Compound, Space group, Case, Theory, "Calculated direct gap Eg,dir [eV]", experiment
(110)-oriented xenotime-type ScAsO4 surface, -, 9.5 Å film, PBEsol, 3.249, -
(010)-oriented Al2O3 surface, #15, 5.7 Å film, HSEsol, 5.055, bulk Al2O3 (R-3c): band gap 8.8 eV
(100)-oriented SnGe2Se2Te surface, #36, 8.7 Å film, HSE06, 1.185, -
(11-20)-oriented AgYS2 surface, #156, 6.0 Å film, r2SCAN+D3(BJ)-ATM, 2.340, -
(11-20)-oriented SnHgSe surface, #156, 6.2 Å film, r2SCAN, 1.214, -
(110)-oriented HfPbO3 surface, #12, 11.2 Å film, HSE06, 3.856, "bulk HfPbO3 (perovskite, Pbam): band gap 3.4 eV (optical measurement)"
PbBa2, #62, -, N12-SX, 0.245, -
(100)-oriented GaSn2CuO4 surface, #12, 11.3 Å film, HSE06, 2.407, -
Al3InPAs3, #156, -, r2SCAN, 1.600, -
(100)-oriented ZrKF5 surface, #71, 10.4 Å film, r2SCAN, 6.404, -
K2NiF4-type Ca2SiO4, I4/mmm, -, HISS, 7.902, -
SrO, P63/mmc, "(10-11) surface, 14.9 Å film", HSE06, 3.134, "bulk SrO (NaCl structure, Fm-3m): smallest direct gap 5.79 eV (2 K, at X)"
CdCaBaPAs, #36, -, HSE06, 1.616, -
Cs2Pd3S4, Fmmm, "(110) surface, 5.4 Å film", HSE06, 0.917, -
Sn2Se3, Pnma, "(010) surface, 4.0 Å film", HSE06, 2.808, -
SrPo, Fm-3m, "(001) surface, 13.5 Å film", PBEsol+SOC, 0.960, -